Computed values

Calculations on TaPt$_{2}$Ni [Pmmn, #59] with hybrid DFT (HSE06) (remark: without LO-TO splitting) yield a highest optical phonon frequency at Γ of 211 cm⁻¹.
With MS-B86bl, we obtain for ErSeBr [Pmmn, #59] (remark: not the ground state; doubtful: it includes the strain energy of another functional's geometry) a ΔH$_{f}$ of -1.89 eV per atom.
Calculations on TiMoCo3Pt3 [P-4m2] (-2.25% biaxial strain in the (001) plane, other dimensions held) with DFT (r2SCAN) yield a net spin moment of 0.46 μ_B/atom.
Calculations on La$_{2}$As [I4/mmm, #139] with MACE-MPA-0 (machine-learned potential) yield a ΔH$_{f}$ of -0.99 eV per atom.
Calculations on WGeO$_{4}$ [Pnna, #52] ((001) in-plane biaxial strain of +2%, no out-of-plane cell relaxation) with DFT (PBEsol) yield an electron band mass of 1.46 m₀.
With DFT (r2SCAN), we obtain for In$_{5}$AlP$_{6}$ [Pm, #6] ((010) in-plane biaxial strain of +0.75%) a V/N of 25.0 Å^3/atom.
With DFT (PBEsol), we obtain for Si$_{3}$Ge$_{5}$ [R3m, #160] ((0001) in-plane biaxial strain of +1.5%) (remark: doubtful: the gap is so narrow that the bands may be inverted) a hole effective mass (harmonic mean over directions) of 0.139 m₀.
Calculations on VCu$_{3}$ [Fm$\bar{3}$m, #225] with PET-OMat-S (machine-learned potential) yield a G$_{Hill}$ of 51.28 GPa, a polycrystalline Young's modulus (Hill) of 138.8 GPa, a C$_{11}$ of 275.8 GPa, a C$_{12}$ of 48.45 GPa, a C$_{13}$ of 148.6 GPa and a C$_{33}$ of 176.5 GPa.
Calculations on SeO$_{2}$ [P2$_{1}$2$_{1}$2$_{1}$, #19] (pressure: 3 GPa) with PET-OMAD-S+D3(BJ) (machine-learned potential) yield a V/N of 12.6 Å^3/atom. In the lab, SeO2 (P42/mbc) at ambient pressure shows a volume of 14.58 Å³/atom (139 K, diffraction).
With DFT (r2SCAN), we obtain for Mg$_{2}$LaBiO$_{6}$ [R3, #146] (R3 configuration, 62% heteroatomic pairs) a total energy minus that of the R3 configuration in which 100% of pairs are unlike of 81.22 meV/atom.
With PBEsol+D3, we obtain for MgHgGe2P4 [I-4] (+2.4% uniaxial strain along [001]) a V/N of 21.7 Å^3/atom.
With rSCAN, we obtain for fluorite-type SiO$_{2}$ (remark: doubtful: it includes the strain energy of another functional's geometry) an energy difference ΔE with respect to the P3121 phase of 1292 meV/atom.